orthorhombic LaInO3 [Pnma] by r2SCAN meta-GGA -> effective mass of electrons 0.47 m_0
MgBe4SSe4 [R3m], +3% biaxial strain in the (10-10) plane by HSE06 hybrid DFT -> computed Eg 2.8 eV
D022 VAl3 [I4/mmm] by DFT (PBEsol) -> volume 14 Å³ per atom
Se [R-3m] by DFT-LDA -> volume 21 Å³ per atom [experiment: Se (P21/c): volume 29.81 Å³/atom (299 K, diffraction)]
NdRh2Cd [Pmma] by MACE-MPA-0 (machine-learned potential) -> bulk elastic modulus 67 GPa
C2H8ClNOPb [P-1] by r²SCAN+rVV10 -> computed lowest direct bandgap 2.854 eV
In8As7Sb [P-4m2] by HSE06 hybrid DFT -> E_form -0.3 eV/atom
Cs2MoOCl5 [I4mm] by MACE-MPA-0 (machine-learned potential) -> lowest optical phonon frequency at Γ (imaginary shown as negative) 20.08 cm^-1